First-principles data

SiGe<sub>2</sub>C (space group P-4m2) by GGA-PBEsol => cell parameter a 3.567 Å, cell length c 5.162 Å
Ni<sub>3</sub>CoGe<sub>2</sub>Si<sub>2</sub> (space group Pm) by GGA-PBE => cell parameter a 5.366 Å, unit-cell edge length b 3.287 Å, cell length c 5.819 Å, volumetric mass density 7.061 g/cc, mean nearest-neighbour distance 2.316 Å, average nearest-neighbor distance around Co (CN = 10) 2.525 Å
BiMg<sub>3</sub> (space group Pm-3m) by GGA-PBEsol => cell parameter a 4.563 Å
AlGa<sub>2</sub>P<sub>2</sub>Sb (space group Imm2), Fe-for-Ga substitution (next to 2 P and 2 Sb), in-plane biaxial strain of -2.25%, (001)-oriented ({001} in the tetragonal setting), 1 of 10 sites doped by GGA-PBEsol => cell parameter a 3.920 Å, unit-cell edge length b 3.922 Å, cell length c 17.43 Å, average nearest-neighbor distance at the 4-coordinate dopant site 2.337 Å, volume change per atom 0.178 %
Z phase (CrNbN), Bi-for-Nb substitution, 12.5% Bi doping by r²SCAN => cell parameter a 3.053 Å, cell length c 7.412 Å, average nearest-neighbor distance at the 5-coordinate dopant site 2.432 Å, volume change per atom 3.901 %
ThCr2Si2-type Co<sub>2</sub>LaP<sub>2</sub> by GGA-PBEsol => cell parameter a 3.727 Å, cell length c 11.07 Å, volumetric mass density 6.886 g/cc, mean nearest-neighbour distance 2.371 Å, shortest interatomic contact 2.191 Å [observed: a = 3.814, c = 11.041 Å (tetragonal layered ThCr2Si2-type, powder, diffraction)]
Mo3ReS8 (space group Pmm2), Cl substituting for S (site 4 of 4), 1 in 16 by PBE+D3(BJ) => cell parameter a 3.129 Å, unit-cell edge length b 12.11 Å, cell length c 5.441 Å, average nearest-neighbor distance at the 3-coordinate dopant site 2.503 Å, volume change per atom 0.167 %
Ga<sub>2</sub>InSe<sub>2</sub>S, freestanding sheet by r²SCAN => cell parameter a 3.797 Å, unit-cell edge length b 19.76 Å, mean nearest-neighbour distance 2.432 Å, z<sub>max</sub> − z<sub>min</sub> of the atomic positions 5.187 Å, average nearest-neighbor distance around Ga (CN = 4) 2.439 Å